Computed values

At the r2SCAN+rVV10 level, PbGe (F-43m, No. 216) (+1.6% [111] uniaxial strain) shows a volume per atom of 32.1 A^3/atom.

According to vdW-DF2, Mo2Se3Te (Imm2, No. 44) (+0.75% (010) biaxial strain) has a calculated VBM–CBM gap of 0.64 eV. In the lab, Mo2Se3Te (alloy, P63/mmc) shows an optical gap of 1.42 eV (1 layer, photoluminescence peak).

At the PW91 level, GeSnO3 (Amm2, No. 38) shows a calculated Eg (direct) of 2.130 eV.

According to MACE-MPA-0 (machine-learned potential), Pb2NbRuO6 (P4/mmm, No. 123) (-2.25% (001) biaxial strain) has a volume per atom of 13.2 A^3/atom.

According to PBEsol, GaAl4P4As (R3m, No. 160) (at a pressure of 6 GPa) has a hole effective mass mh* harmonically averaged over directions of 0.338 m0.

At the PBE level, TiCrC (R3m, No. 160) shows a DOS within ~0.2 eV of EF of 0.855 states/eV per atom, an average electron speed at the Fermi level of 2.288 10⁵ m/s, an elastic constant C11 of 318.9 GPa, an elastic constant C12 of 92.20 GPa, an elastic constant C13 of 138.0 GPa and an elastic constant C33 of 263.7 GPa.

At the HSE06@PBE level, WMo3S7Se (P3m1) (-1% biaxial strain in the (0001) plane) shows a calculated VBM–CBM gap of 1.10 eV.

According to PBEsol, RbKPtI6 (F-43m) (+1.5% uniaxial strain along [111]) (remark: doubtful: the gap is so narrow that the bands may be inverted) has a hole effective mass mh* harmonically averaged over directions of 0.731 m0.